Computed values

Calculations on Zr₆FeGa₂ intermetallic (P6̄2m) with r2SCAN yield a maximum local moment m_max of 1.37 μB, a magnetization of 0.00 T, a spin polarization ratio at the Fermi energy (absolute value) of 0.00 % and an energy of the lowest non-ferromagnetic order relative to the ferromagnetic state of -11 meV per magnetic atom.
With AFQMC on cohesion (against r²SCAN), we obtain for Ba2CaTeO6 (Fm-3m) an AFQMC correction to the cohesive energy of -0.05 eV atom⁻¹.
Calculations on TaNi₂Te₂ (tantalum nickel telluride) (Pnma) with r²SCAN+rVV10 yield an atomic volume of 19.8 Å3/atom. In the lab, it shows a volume of 19.68 Å³/atom (diffraction).
Calculations on a (001)-oriented surface of Cr₂Rh₃ intermetallic (I4/mmm) with r2SCAN yield an E_vac − E_F of 4.57 eV.
With r2SCAN, we obtain for the zincblende Ge₀.₅Si₀.₅ (210) surface a surface energy γ of 1.41 J m-2.
Calculations on Sr₃Ni₂O₅ (strontium nickel oxide) (Immm) with r²SCAN+U yield a bulk elastic modulus of 122 GPa.
Calculations on LiNi₃O₄ (lithium nickel oxide) (C2/m) (start: r²SCAN+U) with spin-polarised G0W0@r²SCAN+U yield an energy separation from the CBM up to the lowest empty d state in one-shot GW on r2SCAN+U of 0.00 eV.
Calculations on MoN (molybdenum mononitride) (P6₃/mmc) with r2SCAN yield a net spin moment of 0.00 μB per atom.